compound & space group & system & method & result & experimental value \\
\hline
tetragonal LaAgAl$_3$ & I4mm & - & r2SCAN & formation energy -0.47 eV/atom & - \\
orthorhombic Mg$_3$CoF$_8$ & Cmmm & +1% biaxial strain in the (100) plane & PBEsol & magnetic moment per atom 0.25 μ_B/atom & - \\
SnSSe & P2/m & +3% uniaxial strain along [001] & r2SCAN+D3(BJ)-ATM & calculated bandgap energy 0.92 eV & SnSSe (alloy, P-3m1): band gap = 1.59 eV (nanostructure, diffuse reflectance) \\
tetragonal KNi$_2$Se$_2$ & I4/mmm & +2.4% biaxial strain in the (001) plane & LDA & DOS within ~0.2 eV of E$_F$ 1.032 states/eV per atom & - \\
rhombohedral CdZnGe$_2$O$_6$ & R3 & - & MACE-MPA-0 (machine-learned potential) & second-order elastic constant C$_{44}$ 18.57 GPa; Voigt-Reuss-Hill Poisson ratio ν$_{VRH}$ 0.307; polycrystalline longitudinal sound velocity 4.967 km/s; polycrystalline transverse sound velocity 2.619 km/s; Debye temperature from elastic wave velocities 390.4 K & - \\
trigonal Pb$_8$C$_7$Ge & P3m1 & - & PBE & DOS within ~0.4 eV of E$_F$ 0.203 states/eV per atom & - \\
tetragonal Sn$_2$MgO$_3$ & P4/nmm & - & rev-vdW-DF2 & density 4.864 g/cm3; mean NN distance 2.165 Å; unit-cell parameter a 3.916 Å; unit-cell edge length c 13.79 Å; average of the 4 shortest interatomic distances from the Mg site 1.965 Å & - \\
Sn4SeTe7 & Pm & - & r2SCAN+rVV10 & DOS within ~0.4 eV of E$_F$ 0.374 states/eV per atom & - \\
orthorhombic MoGe$_2$ (molybdenum digermanide) & Pnma & +3.6% uniaxial strain along [100] & PBEsol & cell volume per atom 15.8 Å3/atom & unstrained MoGe2 (Pnma): volume = 15.65 Å³/atom (diffraction) \\
orthorhombic AlTaO$_4$ (aluminium tantalate) & Cmmm & - & PBEsol & frequency of the lowest Γ-point optical mode (negative values denote imaginary frequencies) 108.0 cm-1; average high-frequency dielectric constant 4.700 & - \\
rhombohedral VTiCN & R3m & -0.5% uniaxial strain along [0001] & GFN1-xTB (tight binding) & cell volume per atom 8.7 Å3/atom & - \\
monoclinic Au$_3$PdSn$_4$ & P2/m & -2% uniaxial strain along [100] & PBE & unit-cell parameter a 5.585 Å; cell length b 4.341 Å; unit-cell edge length c 7.530 Å; density 10.66 g/cm3; mean NN distance 2.798 Å; shortest Au–X distance (X in the first shell) 2.792 Å & - \\